{"formula": "WTe2", "case": "sheet", "xc": "GGA-PBE", "ionization potential [eV]": 4.7}
{"formula": "ZnSiN₂", "sg": "P3m1, trigonal", "case": "+0.5% [0001] uniaxial strain", "xc": "WC", "mean atomic volume [Å3/atom]": 11}
{"formula": "TaSn2S3Se3", "sg": "P3m1", "xc": "DFT-LDA", "mean atomic volume [Å3/atom]": 22}
{"formula": "AlPO₄", "sg": "I4̄, tetragonal", "xc": "GW (G0W0 from PBE)", "computed minimum direct energy gap [eV]": 8.959}
{"formula": "CuAu-I Al₀.₅Ga₀.₅As", "xc": "GFN1-xTB (tight binding)", "mean atomic volume [Å3/atom]": 23}
{"formula": "Nb₂SnBaO₆", "sg": "P4/mmm, tetragonal", "xc": "vdW-DF-C09", "mean atomic volume [Å3/atom]": 13}
{"formula": "β-tridymite SiO2", "sg": "P63/mmc", "xc": "GGA-PBEsol", "mean atomic volume [Å3/atom]": 17, "lab value": "volume = 15.23 Å³/atom (diffraction)"}
{"formula": "ordered Rb₀.₅Li₀.₅F", "sg": "C2/c, monoclinic", "case": "-1% [100] uniaxial strain", "xc": "GGA-PBEsol", "remark": "doubtful", "hole effective mass mh* harmonically averaged over directions [m_0]": 8.059}
{"formula": "HMnO2", "sg": "P21/c", "case": "-1.5% uniaxial strain along [100]", "xc": "PET-OMat-S (machine-learned potential)", "mean atomic volume [Å3/atom]": 9, "lab value": "unstrained HMnO2 (Pnma): volume = 8.72 Å³/atom (diffraction)"}
{"formula": "β-TaNO", "sg": "P21/c", "case": "-0.75% uniaxial strain along [100]", "xc": "PET-MAD-S 1.6 (machine-learned potential)", "elastic strain energy [meV per atom]": 0.664, "uniaxial stress σ (positive in tension) [GPa]": -2.617}
{"formula": "ordered Ta₀.₅Nb₀.₅C", "sg": "P6̄m2, hexagonal", "case": "(0001) in-plane biaxial strain of -0.8%", "xc": "r²SCAN+SOC", "mean atomic volume [Å3/atom]": 11}
{"formula": "Cu₂Na", "sg": "Fd3̄m, cubic", "xc": "r²SCAN", "DOS within ~0.2 eV of EF [states/eV per atom]": 0.270}